First-principles data

According to r2SCAN, the (01-15) surface of ZnScInSnO6 (R3) has a surface energy of 1.51 J/m2.
According to an estimate of Ce³⁺'s light (r²SCAN+U ΔSCF and a learned potential's force constants), CaGd2Mg2Si3O12 (I41/acd) has an estimated Stokes shift of Ce³⁺ of 0.35 eV and an estimated width of each of Ce³⁺'s two emission bands at 300 K of 260 meV.
According to r2SCAN, Hf3GeN (Cmcm) has an elongation of the equilibrium shape of 1.23, a flatness of the equilibrium shape of 1.03, a share of the equilibrium shape on its main form of face of 53 %, a mean surface energy of the equilibrium shape of 1.90 J/m², a formation energy of a 5 nm particle of -0.963 eV per atom and a sphericity of the equilibrium shape of 0.91.
At the r2SCAN level, Ba4Pt3CuAlSi3 (R3) shows a volume of 25.2 Å³/atom.
According to r2SCAN, the (11-23) surface of Sc2HfTaOs4 (R-3m) has a work function of 3.84 eV.
At the HSE06 level, Li16V3S11 (R-3m) shows a computed least direct gap of 3.17 eV.
At the r2SCAN level, CeTh7O16 (Fm-3m) shows a net moment of 0.00 μB/atom.
According to r2SCAN, the (01-18) surface of Rb2ZnSiH6 (R-3m) has a surface energy of 0.11 J/m2.
According to HSE06, Ag15Sn7TcBSe8S16 (P1) has a computed band gap of 1.05 eV.
According to r2SCAN, MnFe3BAs2 (P42/m) has a volume of 12.5 Å³/atom.
At the optB88-vdW level, CuNb7S16 (P2/c) shows an energy of formation of -1.00 eV/atom.
At the PBEsol level, LiTiPt2 (Fm-3m) shows a net moment of 0.00 μB/atom.
At the HSEsol level, Li4Sr2LuAlSiN6 (Cm) shows a net moment of 0.00 μB/atom.
At the HSE06 without dispersion (on r²SCAN+rVV10's structures) level, 1T-vanadium disulfide (scheme: MBD-FI, parts: layers) shows an exfoliation energy in HSE06 without a dispersion term of -4.4 meV/Å².
According to r²SCAN+rVV10, Ta18As5Se4 (P4/nmm) has a volume of 18.1 Å³/atom.
According to r2SCAN, GdTiTaO6 (P21/c) has an energy of formation of -3.45 eV/atom.
At the r2SCAN level, Rh3Pt4As8P6 (P21/c) shows an energy above competing phases of 36 meV/atom, a cohesive energy of 4.54 eV/atom and a states at Fermi level of 0.20 per eV per atom.
According to r2SCAN, WFeGe (F-43m) has a density of 11.88 g/cm³ and a cohesive energy of 5.46 eV/atom.
At the r2SCAN level, La4AlTe3 (Pm-3m) shows a density of 5.89 g/cm³, an energy above competing phases of 19 meV/atom, a cohesive energy of 4.74 eV/atom and a states at Fermi level of 0.35 per eV per atom.
According to HSE06, BaLa2O4 (P21/m) has a computed least direct gap of 4.72 eV.
At the r²SCAN+rVV10 level, Ba7Ga6C36 (P-62m) shows a density of 4.06 g/cm³, an energy above competing phases of 19 meV/atom, a cohesive energy of 6.55 eV/atom and a states at Fermi level of 0.26 per eV per atom.
At the PBEsol level, AlB2-type TiB2 (P6/mmm) shows a bulk modulus of 266 GPa. Experimentally, TiB2 (P6/mmm) has a bulk modulus of 251 GPa (298 K, adiabatic).
According to r2SCAN, YBiO3 (P4/nmm) has an energy of formation of -2.54 eV/atom.
At the r²SCAN+rVV10, harmonic level, TaS3 (tantalum trisulfide) (P21/m) shows a lowest optical phonon at Γ (negative if imaginary) by r2SCAN of 65 cm⁻¹, a highest phonon at Γ without the LO shift by r2SCAN of 398 cm⁻¹, a lowest phonon among the waves that double the cell (negative if imaginary) by r2SCAN of 18 cm⁻¹, a most imaginary phonon (negative, or 0 if there is none) by r2SCAN of 0 cm⁻¹, a top of the phonon spectrum by r2SCAN of 399 cm⁻¹ and a mean phonon frequency by r2SCAN of 241 cm⁻¹.
According to TASK, MgBePtO4 (Pnma) has a computed excess of the least direct gap over the band gap in TASK of 0.05 eV.
According to r2SCAN, Ti3CH2 (R3m) has a volume of 10.1 Å³/atom.
At the r2SCAN level, Lu5Y6CuO18 (Cm) shows a net moment of 0.00 μB/atom.
At the r2SCAN level, Ni2PtS (I4/mmm) shows a shear modulus of 30 GPa and a Young's modulus of 74 GPa.
According to r2SCAN, Mg6Se5S (C2/m) has a net moment of 0.00 μB/atom.
At the r2SCAN level, LiGaO2 (Pna21) shows a volume of 10.7 Å³/atom. Experimentally, LiGaO2 (Pna21) has a volume of 10.75 Å³/atom (diffraction).
At the r2SCAN level, ScNi4Si (P63/mmc) shows a density of 6.73 g/cm³, an energy above competing phases of 121 meV/atom, a cohesive energy of 5.01 eV/atom and a states at Fermi level of 0.81 per eV per atom.
According to HSE06, LiGaSiO4 (Imma) has a computed band gap of 6.19 eV.